[r²SCAN+rVV10] LaAsTe in Pnma: pressure derivative of the band gap = -3.4 meV/GPa, calculated volume deformation potential of the band gap aV = 0.22 eV, calculated direct-gap volume deformation potential aV = -0.40 eV, bulk modulus = 63.5 GPa
[DFT-r2SCAN] NaFeAlH6 in P312: pressure derivative of the band gap = -5.0 meV/GPa, calculated volume deformation potential of the band gap aV = 0.22 eV, calculated direct-gap volume deformation potential aV = 0.18 eV, bulk modulus = 44.4 GPa
[DFT-r2SCAN] Ba2ZnF6 in I4/mmm: pressure derivative of the band gap = 46.9 meV/GPa, calculated volume deformation potential of the band gap aV = -3.13 eV, calculated direct-gap volume deformation potential aV = -2.26 eV, bulk modulus = 66.7 GPa
[r²SCAN+rVV10] C26H20O4 in P-1: pressure derivative of the band gap = -151 meV/GPa, calculated volume deformation potential of the band gap aV = 1.75 eV, calculated direct-gap volume deformation potential aV = 1.68 eV, bulk modulus = 11.6 GPa
[r²SCAN+U] CoIrF6 in R-3: pressure derivative of the band gap = -19.3 meV/GPa, calculated volume deformation potential of the band gap aV = 0.69 eV, calculated direct-gap volume deformation potential aV = 0.40 eV, d ln M/d ln V = 0.06, bulk modulus = 35.5 GPa
[DFT-r2SCAN] Ba2PtZrO6 in Fm-3m: pressure derivative of the band gap = 26.5 meV/GPa, calculated volume deformation potential of the band gap aV = -4.62 eV, calculated direct-gap volume deformation potential aV = -4.61 eV, bulk modulus = 174 GPa
[DFT-r2SCAN] Al8SbAs7 in F-43m: pressure derivative of the band gap = -20.7 meV/GPa, calculated volume deformation potential of the band gap aV = 1.49 eV, bulk modulus = 72.3 GPa
[r²SCAN+rVV10] BiAsS3 in Pnma: pressure derivative of the band gap = -5.9 meV/GPa, calculated volume deformation potential of the band gap aV = 0.30 eV, calculated direct-gap volume deformation potential aV = 0.30 eV, bulk modulus = 50.4 GPa
[DFT-r2SCAN] Ca11Mn2N10 in Cm: pressure derivative of the band gap = -10.6 meV/GPa, calculated volume deformation potential of the band gap aV = 0.64 eV, calculated direct-gap volume deformation potential aV = 0.64 eV, d ln M/d ln V = 0.16, bulk modulus = 60.0 GPa
[r²SCAN+rVV10] C9H14CuF3O3S in P-1: pressure derivative of the band gap = -41.2 meV/GPa, calculated volume deformation potential of the band gap aV = 0.53 eV, calculated direct-gap volume deformation potential aV = 0.40 eV, bulk modulus = 12.8 GPa
[DFT-r2SCAN] Ca3(PO4)2 in Amm2: pressure derivative of the band gap = 46.8 meV/GPa, calculated volume deformation potential of the band gap aV = -4.05 eV, calculated direct-gap volume deformation potential aV = -4.19 eV, bulk modulus = 86.7 GPa [experiment: Ca3(PO4)2 (R-3m): bulk modulus 100.2 GPa (powder, 300 K, synchrotron XRD in diamond-anvil cell to 40 GPa)]
[DFT-r2SCAN] LaMnN2 in Pmmn: pressure derivative of the band gap = -9.8 meV/GPa, calculated volume deformation potential of the band gap aV = 1.57 eV, calculated direct-gap volume deformation potential aV = 1.10 eV, d ln M/d ln V = 0.48, bulk modulus = 160 GPa